At the DFT-PBEsol level, Pb2GaVO6 (lead gallium vanadium oxide) [No. 123] shows an atomic volume of 11.9 Å³ per atom. At the DFT-PBEsol level, Sr2HfZrO6 (strontium hafnium zirconium oxide) [No. 12] shows an electron effective mass of 0.60 m_0. According to LDA (VWN), the Na-Ga compound NaGa4 [No. 139] has a DOS near EF (about ±0.2 eV) of 0.265 states/eV per atom. At the DFT-PBEsol level, Mn3SnN (manganese tin nitride) [No. 221] shows a density of 8.873 g/cm³, an average distance from each atom to its closest neighbor of 2.067 Å, a lattice constant a of 3.819 Å and an average distance from the Sn site to its 12 nearest neighbors of 2.700 Å. At the DFT-PBE level, Sr2ZrGeO6 [No. 225] (remark: doubtful) shows a directionally averaged hole effective mass (harmonic mean) of 1.232 m_0. According to PET-OMat-S (machine-learned potential), Mn2Se3 (manganese selenide) [No. 148] has a frequency of the lowest Γ-point optical mode (negative values denote imaginary frequencies) of 68.91 1/cm. At the PBEsol+U level, rhombohedral FeF3 shows an atomic volume of 12.1 Å³ per atom. Experiment gives FeF3 (R-3c) a volume of 12.98 Å³/atom (diffraction). According to PW91, CuAlO2 (copper aluminum oxide) [No. 160] has a ΔHf of -1.67 eV atom⁻¹.